HfTiO4 (I-4m2), at 20 GPa; SevenNet-0 (machine-learned potential); lowest optical-branch frequency at the BZ center (negative for an imaginary mode) -27.57 cm-1
HfSiO4 (I-4m2), -0.75% biaxial strain in the (001) plane; GW (G₀W₀@PBE); theoretical band gap 6.20 eV; vs measured: unstrained HfSiO4 (amorphous): band gap 6.0 eV
cubic HfN (Fm-3m), on the lattice of NbN; PBE; density of states within about 0.2 eV of the Fermi energy 0.283 states/eV per atom; mean Fermi speed 11.48 10⁵ m/s
rutile TiO2 (P42/mnm), +4.5% shear strain between [001] and [100]; HSE03; theoretical Eg (direct) 3.073 eV; vs measured: unstrained TiO2 (rutile, P42/mnm): smallest direct gap 3.2 eV
hexagonal Zr3Co3Ge2Si (P-6); LDA (remark: doubtful); highest spin magnetic moment among all atomic sites 0.000 μB
hexagonal Zr3Si3P8 (P-6), at 10 GPa; PBE; theoretical band gap 0.00 eV
tetragonal FeCo3Ni3Ge (P4mm), -1.2% uniaxial strain along [100]; PBEsol; lattice constant c 6.987 Å; density 9.328 g/cm3; mean nearest-neighbour distance 2.444 Å; shortest bond length from Ge to its first coordination sphere 2.476 Å; d_max from Ge to its first coordination shell 2.514 Å; average transverse strain 0.472 %
CuAu-ordered InGaP2 (P-4m2); PBE; unit-cell edge length a 4.042 Å; lattice constant c 5.765 Å; density 4.346 g/cm3; mean nearest-neighbour distance 2.449 Å
tetragonal ordered GeS0.2Te0.8 (I4/mmm); PBE; heat of formation -0.06 eV atom⁻¹
trigonal Al2NP (P3m1); optB88-vdW (remark: without LO-TO splitting); highest-frequency Γ mode without LO–TO splitting 623 cm-1
orthorhombic ZrNb5N6 (Cmmm); SevenNet-0 (machine-learned potential); heat of formation -1.09 eV atom⁻¹
monoclinic ZnWO4, +1% biaxial strain in the (001) plane, other dimensions held; PBEsol; average electron effective mass 1.21 mₑ
rhombohedral K4ZnAs2 (R-3m); PET-MAD-S 1.6 (machine-learned potential); mean atomic volume 36.2 Å^3/atom; vs measured: volume 36.67 Å³/atom (293 K, diffraction)
hexagonal ordered Ta0.5Nb0.5C (P-6), +0.75% uniaxial strain along [0001]; PBE; density of states within about 0.4 eV of the Fermi energy 0.571 states/eV per atom; strain energy per atom 0.464 meV/atom; tension-positive uniaxial stress 2.554 GPa
tetragonal NbOCl3 (P42/mnm), at 3 GPa; LDA; theoretical Eg (direct) 2.342 eV
FeB-type TiSi, +2% biaxial strain in the (100) plane; PBEsol; density of states within about 0.2 eV of the Fermi energy 0.313 states/eV per atom; strain energy per atom 9.999 meV/atom; ⟨σ∥⟩ (tension positive) 5.600 GPa